Simulation summary

At the PET-MAD-S 1.6 (machine-learned potential) level, WC-type NbN shows an average volume per atom of 11.0 A^3/atom. Experiment gives it a volume of 10.44 Å³/atom (diffraction).
At the PBE+D3(BJ) level, a neutral titanium self-interstitial in 1T-TiSe₂ (27 atoms/cell) shows a displacement d_max of the most displaced host atom of 0.079 angstrom.
According to PBEsol, Pt₂GeSi (No. 11) has a heat of formation of -0.62 eV per atom.
According to HSE06, a sheet of GeSb2Se4 (R3m) (1 layer) (remark: doubtful) has an ionization potential of 4.99 eV.
According to PBEsol, GeSiC (No. 156) has a density of states within about 0.4 eV of the Fermi energy of 0.189 states/eV per atom.
According to LDA, Si3GeN4O2 (P1) has a D_calc of 3.350 g/cm3, a ⟨dNN⟩ of 1.671 angstrom, a unit-cell parameter a of 4.892 angstrom, a cell parameter along the b axis of 5.261 angstrom, a lattice parameter c of 5.273 angstrom and an average distance from Si to its 4 nearest neighbors of 1.695 angstrom.
According to r²SCAN+D3(BJ), a free-standing 2D crystal of Mo₂SSe₂Te (No. 11) (2L) has an EA of 4.13 eV.
At the WC level, the (100) surface of ZrO2 (P42/nmc) (5.4 Å film) shows an ionization potential of 4.86 eV.
At the HSE06@PBE level, the (010) surface of GeSiO4 (Cc) (4.4 Å film) shows a computed minimum direct band gap of 6.136 eV.
At the PBE level, the intermetallic IrRh(110) surface (No. 47) (4.4 Å thin film) shows a density of states within about 0.2 eV of the Fermi energy of 1.683 states/eV per atom.
At the PBEsol level, a neutral zinc monovacancy in MgZnO₂ (magnesium zinc oxide) (No. 166) (52 atoms/cell) shows a mean radial displacement of the defect's first coordination shell (positive outward) of 0.129 angstrom and a displacement d_max of the most displaced host atom of 0.130 angstrom.
According to PBE, NaCl-type SrSe has a longitudinal wave velocity of the polycrystalline aggregate of 4.241 km/s, a vt (polycrystal) of 2.528 km/s and an elastic Debye temperature θD of 263.4 K.
At the PBE level, La3ScGe3 (P-6m2) shows a unit-cell parameter a of 4.681 angstrom and a lattice parameter c of 10.65 angstrom.
According to revTPSS, a neutral aluminum monovacancy (site 2 of 3) in intermetallic MoAl₅ (No. 182) (48 atoms/cell) (remark: doubtful) has a density of states within about 0.4 eV of the Fermi energy of 0.281 states/eV per atom.
At the PBE level, Hf₂ZrTi₃H₆ (hafnium zirconium titanium hydride) (No. 6) shows an average volume per atom of 11.4 A^3/atom.
At the PBE level, the intermetallic NiFe(112̄0) surface (No. 187) (8.6 Å thin film) shows a workfunction of 3.78 eV.
At the PBE level, the intermetallic AgAl(112̄0) surface (No. 187) (4.4 Å thin film) shows a workfunction of 4.35 eV.
According to PBEsol, HfNbN₂ (hafnium niobium nitride) (No. 156) has a unit-cell parameter a of 3.021 angstrom and a lattice parameter c of 5.494 angstrom.
At the PBEsol level, intermetallic CoGa₃ (No. 136) shows an average volume per atom of 15.3 A^3/atom. In the lab, it shows a volume of 15.64 Å³/atom (diffraction).
At the PBEsol level, Si substituting for N in nitratine (NaNO3) (R-3c) (1 in 6) shows an energy of substitution of -3.07 eV.
At the PBE level, LaSi₂TaO₈ (No. 119) shows a unit-cell parameter a of 6.932 angstrom, a lattice parameter c of 6.031 angstrom, a D_calc of 5.776 g/cm3, a ⟨dNN⟩ of 1.755 angstrom and a minimum distance between any two atoms of 1.642 angstrom.
At the PBE+D3(BJ) level, Nb2W2S5Te2Se (Pm) (remark: doubtful: the average over energy may be far from the value at the Fermi level itself, and can even change the other way) shows a density of states within about 0.4 eV of the Fermi energy of 0.370 states/eV per atom.
According to PBE+D3(BJ), a neutral S vacancy (next to 2 Si and 1 Sn) in SnSiS2Se2 (Pm) (24-atom cell, from the pure elements) has a defect formation enthalpy ΔHf of 1.51 eV.
According to PBEsol, the Fe(001) surface (No. 225) (5.5 Å thin film) has a magnetic moment per atom of 2.53 μ_B/atom.
According to PBE, the (010) surface of GeSiN2O (Cc) (5.6 Å film) has an EA of 4.24 eV.
At the PBEsol level, a neutral titanium monovacancy (site 1 of 3) in ZrTi₃O₈ (zirconium titanium oxide) (No. 6) (24 atoms/cell) shows a mean radial displacement of the defect's first coordination shell (positive outward) of -0.156 angstrom and a displacement d_max of the most displaced host atom of 1.518 angstrom.
According to PBE, the (111) surface of PdSe2 (Pa-3) (3.6 Å film) has a γ_surf of 0.58 J/m^2.
At the PBEsol level, a neutral titanium monovacancy in half-Heusler TiCoAs (24 atoms/cell) shows a total magnetization of the cell of 2 Bohr magnetons and a maximum local spin moment of 0.539 Bohr magnetons.
At the PBEsol level, the In₂Ga₂PAs₃(010) surface (No. 8) (8.2 Å thin film) shows a ⟨dNN⟩ of 2.450 angstrom, a slab thickness d between the centres of the outermost atoms of 7.099 angstrom and a minimum distance between any two atoms of 2.347 angstrom.
At the r²SCAN level, the intermetallic AgInSn(010) surface (No. 38) (6.9 Å thin film) (remark: doubtful: it includes the strain energy of another functional's geometry) shows a γ_surf of 0.53 J/m^2.
According to optB86b-vdW, a sheet of VNbAs2Br2 has a magnetic moment per atom of 0.17 μ_B/atom.
At the PBEsol level, a (0001) film of TaGe2 (about 9 Å thick) shows a unit-cell parameter a of 4.944 angstrom, a cell parameter along the b axis of 8.563 angstrom, a ⟨dNN⟩ of 2.613 angstrom and an out-of-plane distance between the outermost atoms of 7.097 angstrom.